Relaxed structures from a DFT study of Mg on Al's site in LaAlO3 (R-3c)

They can include metastable forms and reference structures, such as a clean host or a free molecule. Learned potentials proposed many of the starting structures, and made any amorphous part.

A periodic cell (Al15La16MgO48, charge -1), relaxed in r2SCAN:
80
Lattice="-5.3688 3.0997 8.7405 -5.3688 -3.0997 -8.7405 0 -6.1993 8.7405" pbc="T T T"
La -5.368 -3.099 -5.503
Al -5.368 -6.197 -4.368
O -5.211 -4.625 -3.301
O -6.783 -2.437 -3.267
O -4.094 -2.172 -3.254
Al -5.368 -3.096 -2.183
La -5.372 -6.221 -1.077
O -6.633 -4.032 -1.11
O -3.947 -3.742 -1.098
O -5.538 -1.564 -1.069
La -8.07 -1.532 -1.074
La -2.658 -1.535 -1.08
Mg -5.369 -9.297 0
Al -8.052 -4.647 0.001
Al -2.683 -4.646 0.001
O -5.147 -7.655 1.115
O -6.791 -5.559 1.087
O -4.093 -5.22 1.137
O -7.854 -3.105 1.093
La -5.369 -3.096 1.087
O -2.499 -3.074 1.054
O -9.432 -0.975 1.146
O -4.134 -0.911 1.117
O -6.79 -0.608 1.102
O -1.5 -0.607 1.167
Al -5.363 -6.179 2.197
Al -8.039 -1.558 2.198
Al -2.699 -1.553 2.2
O -6.641 -7.149 3.247
O -3.95 -6.812 3.313
La -8.065 -4.657 3.272
O -5.574 -4.663 3.307
La -2.663 -4.653 3.278
O -9.294 -2.495 3.297
O -3.94 -2.513 3.259
O -6.616 -2.17 3.28
O -1.249 -2.199 3.262
O -8.232 -0.002 3.292
La -5.372 0.023 3.276
O -2.881 -0.034 3.345
Al -8.052 -7.745 4.371
Al -2.683 -7.747 4.371
Al -5.368 -3.097 4.372
O -7.852 -6.157 5.398
O -1.443 -3.698 5.446
O -5.162 -1.533 5.438
O -6.786 0.617 5.43
La -5.363 -6.216 5.466
O -2.505 -6.194 5.452
O -9.485 -3.994 5.479
O -4.122 -4.025 5.465
O -6.796 -3.681 5.487
La -8.074 -1.541 5.465
La -2.668 -1.536 5.471
O -4.093 0.957 5.495
Al -8.038 -4.641 6.546
Al -2.696 -4.636 6.544
Al -5.371 -0.014 6.544
O -9.237 -5.589 7.575
O -3.945 -5.586 7.642
O -6.599 -5.282 7.625
O -1.305 -5.217 7.599
O -6.641 -0.973 7.605
O -5.589 1.46 7.626
O -8.234 -3.119 7.69
La -5.364 -3.1 7.655
O -2.882 -3.089 7.65
O -3.946 -0.635 7.657
Al -5.368 -6.196 8.742
La -8.074 -4.658 9.824
La -2.667 -4.662 9.82
O -5.194 -4.629 9.811
O -6.787 -2.449 9.839
La -5.362 0.03 9.818
O -4.104 -2.16 9.853
Al -5.367 -3.097 10.927
O -6.641 -4.022 11.997
O -3.952 -3.754 12.011
O -5.524 -1.566 12.042
La -5.37 -3.094 14.246

A periodic cell (Al15La16MgO48, charge +1), relaxed in r2SCAN with forces of up to 0.21 eV/Å left:
80
Lattice="-5.3688 3.0997 8.7405 -5.3688 -3.0997 -8.7405 0 -6.1993 8.7405" pbc="T T T"
La -5.293 -3.068 -5.468
O -5.25 -4.646 -3.285
O -6.786 -2.452 -3.324
O -4.097 -2.227 -3.296
Al -5.404 -3.111 -2.215
La -2.907 -1.557 -1.169
La -5.368 -6.157 -1.087
O -6.694 -3.953 -1.128
O -3.996 -3.781 -1.103
La -7.982 -1.529 -1.082
O -5.515 -1.54 -1.126
O -1.409 -0.788 0.899
O -6.766 -5.539 1.034
O -4.074 -5.268 1.127
O -7.894 -3.12 1.116
La -5.382 -3.129 1.093
O -2.536 -3.139 1.09
O -4.1 -0.933 1.078
O -6.749 -0.655 1.099
O -5.158 -7.653 1.168
O -9.39 -0.89 1.179
Al -5.351 -6.173 2.191
Al -8.02 -1.555 2.205
Al -2.722 -1.642 2.17
O -2.747 0.001 3.146
O -6.631 -7.085 3.246
O -1.236 -2.177 3.229
La -5.35 0.002 3.228
O -3.93 -6.835 3.32
La -8.032 -4.657 3.283
La -2.682 -4.671 3.272
O -5.531 -4.648 3.27
O -9.29 -2.46 3.314
O -3.936 -2.469 3.276
O -6.604 -2.204 3.271
O -8.1 -0.009 3.358
Al -8.028 -7.735 4.342
Al -10.727 -3.086 4.371
Al -5.358 -3.111 4.359
O -7.84 -6.169 5.384
La -5.37 -6.182 5.43
O -4.108 -4.032 5.43
O -1.434 -3.725 5.403
O -5.167 -1.577 5.417
La -2.638 -1.565 5.419
O -2.534 -6.196 5.484
O -9.464 -3.974 5.466
O -6.777 -3.718 5.48
La -8.082 -1.576 5.462
O -4.113 0.935 5.531
O -6.723 0.743 5.602
Al -8.044 -4.663 6.535
Al -2.694 -4.615 6.535
Al -5.372 -0.161 6.468
O -9.267 -5.674 7.481
O -1.301 -5.13 7.632
La -5.388 -3.144 7.647
O -2.908 -2.988 7.563
O -6.655 -0.977 7.575
O -3.971 -5.503 7.661
O -6.634 -5.305 7.651
O -8.232 -3.152 7.693
O -4.06 -0.486 7.727
O -6.135 1.586 8.443
Al -5.369 -6.189 8.744
Mg -10.625 -6.021 8.748
Al -8.043 -1.559 8.743
Al -2.699 -1.515 8.723
La -2.677 -4.583 9.776
O -6.746 -2.459 9.832
O -4.058 -2.25 9.835
O -5.216 -4.669 9.851
La -8.039 -4.646 9.856
La -5.303 -0.085 9.942
Al -5.351 -3.128 10.93
O -6.625 -4.004 12.03
O -3.954 -3.778 12.027
O -5.479 -1.574 12.037
Al -8.017 -4.636 13.137
La -5.373 -3.043 14.165

A periodic cell (Al15La16MgO48, atomic moments summing to 0.9 μB), relaxed in r2SCAN with forces of up to 0.19 eV/Å left:
80
Lattice="-5.3688 3.0997 8.7405 -5.3688 -3.0997 -8.7405 0 -6.1993 8.7405" pbc="T T T"
La -5.372 -3.104 -5.496
Al -5.367 -6.197 -4.37
Al -2.683 -1.549 -4.367
O -5.213 -4.644 -3.278
O -6.78 -2.45 -3.286
O -4.094 -2.189 -3.264
Al -5.371 -3.097 -2.186
La -5.369 -6.212 -1.08
O -6.64 -4.012 -1.105
O -3.96 -3.737 -1.084
O -5.535 -1.551 -1.088
La -8.067 -1.538 -1.08
La -2.663 -1.539 -1.081
Mg -5.366 -9.294 0
Al -8.052 -4.647 0.001
Al -2.686 -4.648 0.003
O -5.158 -7.676 1.148
O -6.779 -5.563 1.072
O -4.089 -5.247 1.13
O -7.858 -3.118 1.109
La -5.363 -3.103 1.09
O -2.506 -3.091 1.074
O -9.426 -0.983 1.132
O -4.133 -0.921 1.106
O -6.791 -0.625 1.089
O -1.498 -0.622 1.154
Al -5.363 -6.172 2.202
Al -8.037 -1.56 2.199
Al -2.701 -1.561 2.196
O -6.644 -7.123 3.261
O -3.951 -6.807 3.323
La -8.06 -4.655 3.283
O -5.562 -4.642 3.286
La -2.669 -4.644 3.272
O -9.299 -2.476 3.3
O -3.943 -2.485 3.269
O -6.618 -2.161 3.286
O -1.259 -2.192 3.278
O -8.23 0.013 3.271
La -5.377 0.023 3.274
O -2.872 -0.012 3.311
Al -8.053 -7.746 4.373
Al -5.365 -3.094 4.372
O -7.866 -6.181 5.431
O -1.434 -3.719 5.441
O -6.781 0.612 5.421
La -5.369 -6.211 5.47
O -2.507 -6.205 5.47
O -9.48 -4.003 5.467
O -4.112 -4.033 5.451
O -6.789 -3.703 5.471
La -8.063 -1.549 5.468
O -5.167 -1.546 5.458
La -2.671 -1.539 5.47
O -4.095 0.922 5.482
Al -8.03 -4.63 6.543
Al -2.697 -4.631 6.543
Al -5.376 -0.023 6.548
O -9.233 -5.567 7.586
O -6.604 -5.274 7.639
O -1.307 -5.205 7.61
La -5.373 -3.095 7.647
O -2.877 -3.075 7.633
O -6.65 -0.947 7.622
O -5.576 1.484 7.598
O -3.942 -5.57 7.652
O -8.232 -3.104 7.67
O -3.958 -0.63 7.675
Al -5.367 -6.196 8.741
La -8.066 -4.651 9.82
La -2.669 -4.656 9.816
O -5.197 -4.645 9.832
O -6.776 -2.455 9.828
La -5.366 0.023 9.826
O -4.094 -2.18 9.851
Al -5.364 -3.098 10.928
O -6.644 -4.001 12.008
O -3.956 -3.745 12.029
O -5.523 -1.552 12.022
La -5.364 -3.099 14.245

A periodic cell (Al15La16MgO48, charge +1), relaxed in r2SCAN with forces of up to 0.21 eV/Å left:
80
Lattice="-5.3688 3.0997 8.7405 -5.3688 -3.0997 -8.7405 0 -6.1993 8.7405" pbc="T T T"
La -5.364 -3.088 -5.491
Al -8.035 -1.557 -4.376
O -5.228 -4.61 -3.316
O -6.733 -2.404 -3.278
O -4.052 -2.162 -3.238
Al -5.356 -3.103 -2.194
La -5.388 -6.197 -1.062
O -6.644 -3.997 -1.119
O -3.941 -3.79 -1.12
La -7.965 -1.532 -1.084
O -5.501 -1.571 -1.043
La -2.885 -1.504 -1.002
Mg -5.385 -9.225 0.017
Al -8.054 -4.633 0.006
O -1.474 -0.722 1.047
O -5.162 -7.657 1.12
O -6.779 -5.549 1.071
O -4.095 -5.242 1.129
O -7.854 -3.118 1.118
La -5.378 -3.137 1.114
O -2.538 -3.102 1.06
O -9.446 -0.973 1.139
O -4.142 -0.882 1.139
O -6.801 -0.618 1.127
Al -5.363 -6.182 2.187
Al -8.025 -1.578 2.211
Al -2.674 -1.566 2.179
O -6.639 -7.116 3.242
La -5.319 -0.006 3.233
O -3.957 -6.845 3.275
La -8.034 -4.665 3.259
O -5.531 -4.67 3.305
La -2.69 -4.632 3.27
O -9.285 -2.466 3.306
O -3.926 -2.479 3.265
O -6.6 -2.222 3.269
O -1.241 -2.212 3.252
O -2.779 -0.021 3.28
O -8.078 -0.015 3.466
Al -2.746 -7.648 4.362
Al -10.719 -3.076 4.372
Al -5.358 -3.107 4.371
O -7.877 -6.162 5.381
La -5.382 -6.186 5.45
O -2.551 -6.154 5.442
O -1.404 -3.717 5.437
O -5.198 -1.547 5.412
La -2.611 -1.548 5.431
O -4.104 -3.992 5.455
O -9.451 -3.943 5.484
O -6.775 -3.722 5.504
La -8.093 -1.621 5.5
O -4.041 0.853 5.485
O -6.652 0.835 5.777
Al -2.697 -4.618 6.539
Al -8.054 -4.677 6.553
Al -5.234 -0.198 6.552
O -5.976 1.449 7.045
O -9.301 -5.686 7.518
O -6.65 -5.346 7.64
O -1.342 -5.179 7.636
O -2.889 -3.026 7.607
O -6.589 -1.019 7.629
O -3.999 -5.527 7.656
O -8.23 -3.178 7.726
La -5.37 -3.169 7.68
O -3.966 -0.532 7.751
Al -8.044 -1.567 8.748
Al -5.401 -6.183 8.769
La -8.072 -4.64 9.833
O -5.245 -4.64 9.832
La -2.659 -4.649 9.821
O -4.092 -2.205 9.848
O -6.794 -2.456 9.885
La -5.371 -0.046 9.914
Al -5.364 -3.119 10.933
O -3.961 -3.783 12.017
O -5.481 -1.548 12.024
O -6.625 -4.029 12.075
La -5.332 -2.996 14.137

A periodic cell (Al15La16MgO48, charge +1), relaxed in r2SCAN with forces of up to 0.14 eV/Å left:
80
Lattice="-5.3688 3.0997 8.7405 -5.3688 -3.0997 -8.7405 0 -6.1993 8.7405" pbc="T T T"
La -5.575 -3.056 -5.408
O -4.058 -2.24 -3.367
O -5.212 -4.624 -3.335
O -6.782 -2.401 -3.254
Al -5.337 -3.105 -2.207
La -5.389 -6.205 -1.069
O -6.626 -4.01 -1.131
O -3.945 -3.758 -1.115
La -7.996 -1.569 -1.149
O -5.448 -1.559 -1.121
La -2.639 -1.517 -1.044
Mg -5.383 -9.239 0.022
Al -5.353 -0.005 -0.002
O -7.922 -3.081 1.005
La -5.315 -3.113 1.05
O -2.52 -3.064 1.035
O -5.178 -7.609 1.116
O -6.771 -5.492 1.087
O -4.05 -5.232 1.137
O -4.082 -0.884 1.098
O -6.745 -0.709 1.081
O -1.448 -0.624 1.189
O -9.306 -0.677 1.482
Al -5.358 -6.155 2.201
Al -7.919 -1.759 2.173
Al -2.686 -1.56 2.191
O -8.612 -0.113 2.746
O -9.274 -2.59 3.242
O -3.957 -2.479 3.241
O -1.259 -2.259 3.248
O -6.696 -7.089 3.256
La -8.059 -4.73 3.287
O -5.559 -4.624 3.289
La -2.681 -4.61 3.287
O -6.635 -2.135 3.336
La -5.299 0.018 3.276
O -3.974 -6.779 3.358
O -2.844 -0.038 3.361
Al -2.693 -7.589 4.45
Al -5.365 -3.091 4.375
O -6.826 0.591 5.343
O -7.902 -6.168 5.412
O -5.172 -1.542 5.444
La -5.375 -6.178 5.476
O -2.486 -6.157 5.487
O -9.478 -3.991 5.51
O -4.091 -3.999 5.459
O -6.774 -3.726 5.491
O -1.422 -3.693 5.473
La -8.072 -1.599 5.523
La -2.683 -1.573 5.487
O -4.103 0.937 5.511
Al -8.03 -4.658 6.559
Al -2.678 -4.624 6.558
Al -5.358 -0.031 6.557
O -9.213 -5.614 7.63
O -3.942 -5.553 7.64
O -6.6 -5.313 7.626
O -1.298 -5.239 7.606
La -5.346 -3.107 7.647
O -6.65 -0.95 7.592
O -3.948 -0.701 7.638
O -8.199 -3.11 7.676
O -2.844 -3.099 7.672
O -5.5 1.433 7.725
Al -2.68 -1.552 8.734
Al -8.042 -1.535 8.73
La -8.043 -4.572 9.75
O -5.224 -4.634 9.806
La -2.665 -4.638 9.802
O -6.743 -2.387 9.836
La -5.401 -0.075 9.845
O -4.08 -2.189 9.884
Al -5.383 -3.13 10.937
O -6.741 -4.117 11.938
O -4.01 -3.813 12.032
O -5.547 -1.639 12.095
Al -2.721 -4.637 13.127
Al -5.359 -0.016 13.111
La -5.335 -3.07 14.286

A periodic cell (Al39La40MgO120, charge +1), relaxed in r2SCAN:
200
Lattice="-2.6844 -4.6495 13.1107 8.0532 7.7492 8.7405 -13.4219 1.5498 4.3702" pbc="T T T"
O -2.72 0.014 3.093
La 0.047 0.015 3.288
O -1.248 2.227 3.295
O 1.44 2.498 3.312
Al -2.659 1.549 4.325
Al -8.03 1.556 4.369
O -6.765 0.642 5.447
O -1.42 0.625 5.426
O -4.082 0.852 5.375
La -5.356 3.086 5.45
O -9.429 0.907 5.477
O 1.259 0.903 5.451
O -7.886 3.107 5.455
O -2.54 3.093 5.456
La -0.015 3.095 5.452
O 2.845 3.092 5.475
Al -5.361 -0.008 6.53
Al -0.004 -0.002 6.547
Al 2.638 4.627 6.539
Al -10.717 -0.007 6.567
Al -2.699 4.645 6.561
O -6.634 -0.9 7.642
O -1.275 -0.902 7.626
O -3.938 -0.627 7.614
La -8.046 1.549 7.639
O -5.506 1.546 7.61
La -2.686 1.547 7.626
O -0.169 1.552 7.63
O -9.309 3.742 7.646
O -3.946 3.715 7.622
O 1.399 3.741 7.646
O -6.626 3.997 7.64
O 4.067 3.991 7.65
La 5.127 6.199 7.568
O -9.309 -0.636 7.657
O -10.869 1.556 7.67
O -1.282 4.014 7.654
Al -8.057 -1.538 8.738
Al -2.691 -1.528 8.722
Al -10.731 3.108 8.748
Al -5.357 3.086 8.712
Al -0.01 3.093 8.729
O 6.633 6.948 9.653
O -1.417 -2.428 9.81
O -4.13 -2.164 9.781
O -13.267 -0.001 9.829
La -10.735 0.004 9.835
O -7.9 0.008 9.835
La -5.375 0.007 9.816
O -2.538 0.007 9.826
La -0.012 0.002 9.829
O -9.465 2.208 9.84
O -4.107 2.184 9.812
O 1.259 2.193 9.825
O -6.779 2.463 9.826
O -1.424 2.457 9.824
La -8.078 4.623 9.834
O -5.17 4.642 9.772
La -2.642 4.629 9.81
O 0.132 4.647 9.83
La 2.652 4.613 9.835
O -1.441 6.846 9.841
O 3.92 6.799 9.816
O 1.247 7.102 9.82
Al -5.375 6.051 10.846
Al -5.386 -3.068 10.903
Al -8.058 1.554 10.924
Al -2.695 1.562 10.911
Al 5.313 6.106 10.926
Al -0.005 6.2 10.921
O -3.982 -3.636 11.965
O -10.911 -1.557 12.029
O -0.18 -1.569 12.048
La -13.423 -1.545 12.018
La -8.068 -1.545 12.006
O -5.558 -1.504 11.984
La -2.696 -1.512 12.011
O -9.331 0.638 12.009
O 1.406 0.628 12.002
O -3.961 0.67 12.014
O -12.012 0.909 12.017
O -6.65 0.93 12.029
O -1.279 0.926 12.016
La -10.739 3.093 12.024
O -8.217 3.099 12.021
La -5.383 3.065 12.03
O -2.87 3.147 11.982
La -0.007 3.1 12.022
O 2.526 3.095 12.014
O -6.634 5.247 11.969
O -1.29 5.306 12.009
O 4.094 5.304 12.05
O 1.414 5.549 12.008
O -0.135 7.748 12.016
La 2.689 7.745 11.995
La -2.619 7.765 12.043
O -4.03 5.667 12.079
O -6.161 7.774 12.836
Mg -2.575 -4.483 13.117
Al -10.745 0.004 13.113
Al -5.382 0.014 13.103
Al -0.006 0.007 13.114
Al -8.052 4.646 13.112
Al 2.675 4.645 13.115
Al -2.684 4.656 13.114
La -5.379 -3.037 14.148
La -10.735 -3.093 14.194
O -7.901 -3.112 14.207
O -9.472 -0.907 14.201
O -4.113 -0.895 14.187
O -6.789 -0.659 14.194
O -12.156 -0.607 14.222
O -1.413 -0.58 14.23
O -10.581 1.549 14.197
La -8.066 1.547 14.2
O -5.227 1.543 14.209
La 2.677 1.547 14.198
La -2.69 1.56 14.205
O 0.173 1.563 14.184
O -6.776 3.735 14.201
O -1.413 3.723 14.177
O 3.942 3.727 14.202
O -9.479 3.982 14.201
O -4.086 3.973 14.211
O 1.261 4.011 14.2
O -7.94 6.14 14.24
O -2.505 6.167 14.232
La 0.011 6.205 14.203
O 2.826 6.182 14.209
La 5.374 6.195 14.204
O -4.028 8.364 14.249
O -2.487 -2.999 14.28
La -5.318 6.11 14.317
Al -13.407 -1.551 15.272
Al -8.054 -1.554 15.291
Al -2.674 -1.511 15.315
Al -10.746 3.088 15.291
Al -5.375 3.073 15.308
Al -0.001 3.097 15.28
O -14.622 -2.539 16.241
O -9.3 -2.465 16.386
O -11.98 -2.192 16.382
O -6.617 -2.2 16.362
La -10.738 -0.002 16.389
O -8.205 -0.009 16.392
La -5.374 -0.002 16.389
O -2.863 0.02 16.391
La 0.007 0.01 16.384
O -6.651 2.186 16.386
O -1.271 2.193 16.377
O -9.331 2.447 16.395
O 1.413 2.444 16.374
O -3.965 2.452 16.402
La -8.069 4.618 16.39
O -5.528 4.629 16.41
La -2.671 4.637 16.401
O -0.158 4.65 16.381
O 5.207 4.65 16.384
La 2.666 4.657 16.376
O -3.933 6.818 16.42
O -6.627 7.108 16.372
Al -8.057 1.542 17.479
Al -2.697 1.549 17.481
Al 2.683 1.563 17.482
Al -5.37 6.196 17.501
La -0.028 3.125 18.543
La -13.398 -1.543 18.592
O -6.793 0.647 18.581
O -1.437 0.627 18.56
O -12.147 0.66 18.591
O -9.466 0.917 18.587
O -4.119 0.926 18.604
O 1.245 0.899 18.558
O -7.9 3.097 18.576
La -5.376 3.1 18.582
O -2.521 3.102 18.56
O 2.793 3.118 18.556
O -4.115 5.282 18.588
O 1.244 5.3 18.561
O -6.795 5.559 18.578
O -1.428 5.559 18.574
Al -10.723 -0.002 19.671
Al -8.062 4.648 19.663
Al -2.7 4.645 19.668
La -8.068 1.553 20.717
O -0.175 1.554 20.733
O -3.964 3.696 20.723
O -10.847 1.538 20.809
O -5.587 1.539 20.823
La -2.697 1.554 20.752
O -9.324 3.738 20.767
O 1.377 3.778 20.756
O -6.657 4 20.776
O -1.289 4.011 20.761
Al -5.382 3.118 21.869
Al -0.034 3.108 21.852
La -8.084 4.729 22.902
O -5.146 4.69 22.866
O -9.449 2.271 23.069
O -6.851 2.572 23.103

A periodic cell (Al39La40MgO120, charge +1), relaxed in r2SCAN:
200
Lattice="-2.6844 -4.6495 13.1107 8.0532 7.7492 8.7405 -13.4219 1.5498 4.3702" pbc="T T T"
La -5.37 0.009 3.268
O -2.858 -0.014 3.329
La -0.219 0.036 3.33
O -1.302 2.22 3.297
O 1.427 2.527 3.353
Al -8.049 1.539 4.364
Al -2.728 1.569 4.392
O 1.285 0.87 5.374
O -6.767 0.645 5.454
O -1.431 0.649 5.477
O -9.437 0.852 5.461
O -4.114 0.932 5.483
O -7.904 3.101 5.452
La -5.375 3.108 5.456
O -2.543 3.107 5.47
La -0.033 3.125 5.474
O 2.911 3.118 5.532
O -12.001 0.861 5.851
Al 0 -0.012 6.548
Al -5.359 -0.003 6.553
Al -2.696 4.648 6.561
Al 2.702 4.67 6.576
O -11.306 1.445 7.096
O -6.632 -0.914 7.636
O -1.262 -0.924 7.643
O -3.938 -0.648 7.626
La -2.686 1.546 7.649
O -0.128 1.549 7.616
La -7.985 1.564 7.632
O -9.392 3.661 7.6
O -3.964 3.734 7.641
O 1.423 3.743 7.645
O -6.665 3.977 7.648
O -1.271 3.997 7.648
O -9.308 -0.589 7.699
O -5.521 1.539 7.666
O 4.117 4.055 7.68
La 5.408 6.225 7.685
Al -8.047 -1.55 8.747
Al -2.689 -1.552 8.743
Al -5.371 3.102 8.74
Al 0.002 3.096 8.733
Al -10.743 3.262 8.824
O -9.539 2.09 9.67
O -1.43 -2.461 9.845
O -4.125 -2.155 9.815
O -13.27 -0.007 9.814
O -7.87 -0.012 9.844
La -5.365 -0.002 9.838
O -2.531 0.007 9.816
La -0.013 -0.009 9.837
O -4.106 2.208 9.841
O 1.267 2.185 9.821
O -1.414 2.449 9.823
O -6.807 2.465 9.833
La -2.684 4.631 9.829
O 0.161 4.646 9.82
La 2.685 4.649 9.827
O -5.237 4.669 9.8
O -1.428 6.835 9.843
O 3.929 6.828 9.843
O 1.258 7.108 9.825
La -10.77 -0.062 9.885
La -7.998 4.689 9.865
O 6.58 7.105 9.916
Al -5.383 -3.088 10.907
Al -8.071 1.536 10.9
Al -2.682 1.539 10.921
Al 0.011 6.186 10.913
Al 5.344 6.18 10.938
Al -5.339 6.182 10.953
O -3.998 -3.709 11.948
La -2.647 7.735 11.942
O -10.91 -1.553 12.01
La -8.055 -1.552 12.016
La -2.702 -1.559 12.034
O -5.553 -1.537 12.02
O -0.151 -1.545 12.026
O -9.345 0.638 11.981
O -3.961 0.631 12.003
O 1.415 0.638 12
O -12.006 0.908 12.002
O -6.657 0.929 12.033
O -1.265 0.896 12.007
O -8.284 3.101 11.963
La -5.357 3.083 12.013
O -2.821 3.062 12.031
La 0.002 3.088 12.006
O 2.531 3.089 12.021
O -6.635 5.242 12.006
O -1.242 5.266 12.005
O 4.105 5.269 12.018
O -3.918 5.473 11.969
O 1.427 5.552 12.013
O -0.134 7.735 12.006
La -10.762 3.094 12.056
O -5.414 7.616 12.162
Mg -2.704 -4.59 13.127
Al -10.747 -0.002 13.108
Al -5.381 0.008 13.111
Al 0.005 0.025 13.103
Al -8.071 4.641 13.102
Al -2.675 4.623 13.09
Al 2.692 4.639 13.105
O -2.546 6.191 14.127
O -7.894 -3.098 14.196
La -5.366 -3.087 14.183
O -2.514 -2.979 14.242
O -9.473 -0.905 14.19
O -4.113 -0.876 14.208
O -12.163 -0.626 14.199
O -6.795 -0.633 14.213
O -1.392 -0.591 14.231
O -10.581 1.549 14.189
La -8.059 1.543 14.196
La -2.689 1.545 14.192
La 2.686 1.545 14.202
O -5.218 1.558 14.191
O 0.166 1.577 14.181
O -6.792 3.737 14.182
O -1.421 3.748 14.203
O 3.951 3.743 14.211
O -9.476 3.998 14.199
O -4.108 4.004 14.211
O 1.273 4.017 14.203
La -5.417 6.127 14.221
O -7.887 6.183 14.208
La 0.065 6.182 14.158
O 2.836 6.202 14.189
La 5.349 6.17 14.227
Al -13.404 -1.556 15.282
Al -8.057 -1.552 15.294
Al -2.676 -1.515 15.317
Al -10.74 3.094 15.296
Al -5.381 3.079 15.295
Al 0 3.112 15.286
Al -2.548 7.539 15.279
O -14.583 -2.492 16.368
O -9.313 -2.466 16.38
O -11.966 -2.19 16.368
O -6.648 -2.193 16.39
La -10.727 0.003 16.379
O -8.223 -0.007 16.394
La -5.375 -0.004 16.381
O -2.858 0.011 16.397
La 0.001 0.052 16.38
O -6.654 2.172 16.367
O -1.276 2.195 16.375
O -9.331 2.445 16.39
O -3.967 2.442 16.398
O 1.409 2.443 16.379
La -8.063 4.633 16.399
O -5.551 4.615 16.399
La -2.687 4.566 16.409
La 2.682 4.642 16.397
O 5.208 4.627 16.41
O -0.165 4.664 16.378
O -3.895 6.727 16.373
O -6.639 7.07 16.397
Al -8.059 1.544 17.481
Al -2.688 1.538 17.487
Al 2.684 1.558 17.495
Al -5.366 6.174 17.479
La -13.415 -1.471 18.488
O 2.833 3.124 18.535
O -6.787 0.649 18.572
O -1.406 0.627 18.561
O -12.138 0.678 18.576
O -9.468 0.91 18.596
O -4.096 0.901 18.592
O 1.275 0.933 18.594
O -7.901 3.1 18.56
La -5.384 3.084 18.578
O -2.522 3.091 18.564
La 0.009 3.098 18.585
O -4.117 5.269 18.586
O 1.253 5.285 18.57
O -6.791 5.553 18.592
O -1.428 5.553 18.573
Al -10.747 -0.008 19.667
Al -8.057 4.634 19.673
Al -2.689 4.63 19.668
O -9.325 3.709 20.749
O -3.947 3.709 20.745
O -10.898 1.511 20.81
La -8.053 1.546 20.762
O -5.536 1.534 20.774
La -2.683 1.542 20.76
O -0.173 1.559 20.758
O 1.41 3.732 20.751
O -6.641 3.988 20.759
O -1.272 4.013 20.76
La -5.391 6.179 20.763
Al -5.368 3.092 21.84
Al -0.004 3.097 21.849
La -2.671 4.646 22.937
O -5.182 4.656 22.904
O -9.456 2.243 23.005
O -6.781 2.478 22.965
La -8.058 4.655 22.975
